Simulation summary

compound & symmetry & system & functional & remark & result & measured \\
\hline
SnCdSe₂ & - & 2D form & r2SCAN meta-GGA & doubtful & electron affinity (EA) 4.0 eV & - \\
ordered Ge₀.₅Si₀.₅O₂ & C2 & +1.5% biaxial strain in the (001) plane & mBJ & - & calculated Eg (direct) 6.354 eV & - \\
ScY3O6 & P-3m1 & - & HSEsol & - & calculated Eg (direct) 4.828 eV & - \\
MoW₂Se₉ & Cmmm & - & DFT (PBEsol) & - & mass per unit volume 5.122 g/cm³; average nearest-neighbor distance 2.445 Å; unit cell dimension a 9.498 Å; unit-cell parameter b 16.44 Å; c lattice constant 4.876 Å; average Se-site bond length (2 nearest neighbors) 2.451 Å & - \\
beta-cristobalite SiO₂ & I4̄2d & +1.5% biaxial strain in the (001) plane & DFT (PBE) & without LO-TO splitting & highest Γ-point phonon frequency 1112 cm-1 & unstrained SiO2 (P42/mnm): highest zone-centre phonon 966.2 cm⁻¹ (Raman) \\
CoTiF6 & Fm-3m & -4.5% biaxial strain in the (001) plane & HSE06 hybrid DFT & not the ground state & net magnetic moment μ 0.4 Bohr magnetons per atom & - \\
SrCaNb2O6 & P4/mmm & - & SevenNet-0 (machine-learned potential) & - & G_Hill 62.39 GPa; Young's modulus (Voigt–Reuss–Hill average) 167.6 GPa; C11 331.6 GPa; C12 101.3 GPa; C13 101.3 GPa; C33 336.1 GPa & - \\
MgSnO₂ & Pm & - & PBE+D3(BJ) & - & mean atomic volume 17 Å³ per atom & - \\
Hg5S2Se2Te & I-4m2 & - & PET-OMAD-S+D3(BJ) (machine-learned potential) & - & mean atomic volume 28 Å³ per atom & - \\
Y4P2Te3 & P-6m2 & - & DFT-LDA & - & calculated energy gap 0.0 eV & - \\
Nd3Co13B2 & P6/mmm & - & DFT (PBE) & - & E_f -0.2 eV/atom & - \\
CaMg₃H₈ & Immm & at 6 GPa & DFT (PBEsol) & - & mean atomic volume 10 Å³ per atom & - \\
CaCoO2 & P4/mmm & +2% uniaxial strain along [100] & DFT (PBE) & - & c lattice constant 3.232 Å; mass per unit volume 4.608 g/cm³; average nearest-neighbor distance 2.047 Å; distance from oxygen to the closest atom in its first coordination shell 1.883 Å; largest O–ligand distance in the first coordination shell 1.940 Å; average strain perpendicular to the loading direction -0.662 % & - \\
InVP₂Cl₂ & Amm2 & - & vdW-DF2 & doubtful: it includes the strain energy of another functional's geometry & E_f -0.5 eV/atom & - \\
ordered ZnS₀.₅Se₀.₅ & P3m1 & - & GW (G₀W₀@PBEsol) & - & calculated Eg (direct) 2.608 eV & - \\
Ga₃Al₃NAs₅ & Pmm2 & +1.6% biaxial strain in the (001) plane & DFT (PBE) & - & calculated energy gap 0.5 eV & - \\